DFT results

[r²SCAN] Sc4Mg3Ag3 [P4mm]: formation energy = -0.17 eV atom⁻¹
[r²SCAN] CaAgCuCl4 [Pnma]: formation energy = -1.50 eV atom⁻¹
[r²SCAN] PtGe (platinum monogermanide) [P213]: formation energy = -0.27 eV atom⁻¹; vs expt.: PtGe (Pnma): formation enthalpy = -90.79 kJ/mol (direct synthesis calorimetry)
[r²SCAN] La2CuGaAl6 [P4mm]: formation energy = -0.50 eV atom⁻¹
[r²SCAN+U] CuCdO2 [P21/c]: formation energy = -1.02 eV atom⁻¹
[r²SCAN+rVV10] AgTiVO5 [P-1]: formation energy = -2.42 eV atom⁻¹
[r²SCAN+rVV10] CsPbH3 [Pm-3m]: formation energy = 0.01 eV atom⁻¹
[r²SCAN+rVV10] Sn2(PO4)F [P21/c]: formation energy = -2.09 eV atom⁻¹
[r²SCAN+rVV10] CuBiSb2 [P-3]: formation energy = 0.07 eV atom⁻¹
[r²SCAN] NiAlGe2 [P-3m1]: formation energy = -0.32 eV atom⁻¹
[r²SCAN+rVV10] Cr2InAs3 [P-3m1]: formation energy = -0.22 eV atom⁻¹
[r²SCAN] LiPbNdIrO6 [P21]: formation energy = -1.88 eV atom⁻¹
[r²SCAN] MnGa [Pmma]: formation energy = -0.21 eV atom⁻¹
[r²SCAN] NbFe2Au7 [P4/nmm]: formation energy = -0.05 eV atom⁻¹
[r²SCAN] Sr2NiFeN2 [P42/mnm]: formation energy = -0.60 eV atom⁻¹
[r²SCAN] ZnO (zinc oxide) [I-43m]: formation energy = -1.48 eV atom⁻¹; vs expt.: ZnO (wurtzite, P63mc): formation enthalpy = -350.5 kJ/mol, or -1.816 eV/atom (298.15 K)
[r²SCAN+rVV10] LaMg2AsS5 [Cc]: formation energy = -1.47 eV atom⁻¹
[r²SCAN] Sr4S3 [Pm-3m]: formation energy = -2.05 eV atom⁻¹
[r²SCAN+rVV10] Fe8Ge [R-3]: formation energy = -0.06 eV atom⁻¹
[r²SCAN+U] PtAu2CrO6 [P41]: formation energy = -0.90 eV atom⁻¹
[r²SCAN] TiRu2 [P21/m]: formation energy = -0.51 eV atom⁻¹
[r²SCAN] PtGaAlO5 [P-1]: formation energy = -1.90 eV atom⁻¹
[r²SCAN] Sr2Ge2Si [Immm]: formation energy = -0.29 eV atom⁻¹
[r²SCAN+U] Fe2O(AsO4) [P21/c]: formation energy = -1.56 eV atom⁻¹